DFT results

According to evGW@r2SCAN, Mg2Hg2Se3Te (space group P3m1) has a theoretical direct gap Eg,dir of 0.850 eV.
At the PET-OMat-S (machine-learned potential) level, Zr2VGaN (space group Cmc21) shows a transverse wave speed cT in a polycrystalline solid of 3.489 km s⁻¹ and a Debye temperature (elastic) of 463.5 K.
According to r2SCAN, triclinic Tc₂As₃P₅ (space group P1) has a volume per atom of 17.2 Å^3/atom.
According to MACE-MPA-0 (machine-learned potential), hexagonal intermetallic RhCuAl₂ (space group P6₃mc) has a volume per atom of 14.6 Å^3/atom.
According to HISS, orthorhombic intermetallic AlCoRhNi (space group Pmmm) (remark: doubtful: it relaxed to a cell whose proportions differ from the given one's by over 8%) has a magnetic moment of 0.72 μB/atom.
According to PET-OMAD-S (machine-learned potential), B3AlAsSb3 (space group P3m1) has a VRH shear modulus G of 45.65 GPa, a Young's modulus (Voigt–Reuss–Hill average) of 116.4 GPa, a C11 of 134.0 GPa, a C12 of 52.71 GPa, a C13 of 52.96 GPa and a C33 of 203.8 GPa.
According to MACE-MPA-0 (machine-learned potential), trigonal B₃PAsSb (space group P3m1) (uniaxial strain ε = +0.8% along [0001]) has a strain energy per atom of 0.664 meV/atom and a uniaxial tensile stress (negative in compression) of 1.789 GPa.
At the LDA level, monoclinic cobalt vanadium sulfide CoV₂S₆ (space group C2/m) (remark: doubtful: it includes the strain energy of another functional's geometry) shows an E_form of -0.90 eV/atom.
At the r2SCAN level, rhombohedral scandium indium gallium nitride Sc₅InGaN₇ (space group R3m) shows a harmonic average of the effective mass of holes over crystal directions of 0.643 m_0.
At the HSE06 level, LaInO3 (space group P63/mmc) (-2.4% biaxial strain in the (0001) plane) (remark: doubtful: the k-points may have missed a band edge, or a crossing of bands) shows a theoretical Eg of 3.74 eV.
According to optB86b-vdW, ZrSn2Se6 (space group C2/m) has a density of states within about 0.2 eV of the Fermi energy of 0.206 states/eV per atom.
According to SG4, tetragonal lutetium sulfide Lu₂S (space group P4/nmm) has an E_form of -1.26 eV/atom.
According to r2SCAN+D4+SOC, cinnabar (HgS) ((112̄0) in-plane biaxial strain of +1.6%) has a strain energy per atom of 1.726 meV/atom and an average in-plane stress (tensile positive) of 0.690 GPa.
According to MACE-MPA-0 (machine-learned potential), trigonal BaPbBO₃Br (space group P3) ((0001) in-plane biaxial strain of -2.4%) has a strain energy per atom of 7.168 meV/atom and an average in-plane stress (tensile positive) of -1.957 GPa.
According to rVV10, monoclinic Sn₂Pb₂S₂TeSe (space group Pm) has a minimum optical phonon frequency ω_min at the Γ point (imaginary modes negative) of 21.75 cm-1.
In the lab, unstrained KNbO3 (orthorhombic perovskite, Amm2) shows a highest zone-centre phonon of 600 cm⁻¹ (ceramic, 300 K, Raman). At the PBEsol level, orthorhombic perovskite KNbO₃ ((010) in-plane biaxial strain of -1.6%) (remark: without LO-TO splitting) shows a top zone-centre optical mode of 578 cm-1.
At the HSE06 level, tetragonal calcium cobalt silicide CaCo₂Si₂ (space group I4/mmm) (keeping the CaAg₂Si₂ lattice) shows a magnetic moment of 0.64 μB/atom.
At the PBEsol level, orthorhombic hafnium tin oxide HfSnO₄ (space group Pmmm) shows an E_form of -2.70 eV/atom.
At the PET-MAD-S 1.6 (machine-learned potential) level, monoclinic potassium tin hafnium selenide K₂SnHfSe₄ (space group P2/m) shows a minimum optical phonon frequency ω_min at the Γ point (imaginary modes negative) of 56.36 cm-1.
At the r2SCAN+SOC level, cubic zirconium arsenide Zr₃As₄ (space group I4̄3d) shows a volume per atom of 19.4 Å^3/atom.
At the r2SCAN level, monoclinic yttrium lithium sulfide YLiS₂ (space group P2/m) shows a density of 2.998 g/cm³, an average distance from each atom to its closest neighbor of 2.522 Å, a unit cell dimension a of 6.579 Å, a b-axis length of 3.939 Å, a c of 6.861 Å and a conventional unit-cell parameter β of 94.62 °.
At the PET-OMat-S+D3(BJ) (machine-learned potential) level, baddeleyite-type NbNO (space group P2₁/c) ((010) in-plane biaxial strain of +1.5%) shows a strain energy per atom of 5.747 meV/atom and an average in-plane stress (tensile positive) of 5.627 GPa.
Measurements on ZnTe (zinc blende, F-43m) find a highest zone-centre phonon of 177 cm⁻¹ (single crystal, 300 K, off-resonance Raman). According to HSE06, rock-salt ZnTe (space group Fm-3m) (remark: without LO-TO splitting) has a top zone-centre optical mode of 38 cm-1.
In experiments on unstrained LiTaO3 (R3c), the electronic permittivity is 4.53 (single crystal, along c, 300 K, infrared reflectivity fit) and the refractive index is 2.175 (single crystal, at 589 nm). At the PBEsol level, ferroelectric LiTaO3 (space group R3c) (-1.6% biaxial strain in the (10-10) plane) shows a minimum optical phonon frequency ω_min at the Γ point (imaginary modes negative) of 140.8 cm-1, a direction-averaged optical dielectric constant of 5.127 and an orientationally averaged refractive index in the long-wavelength limit of 2.264.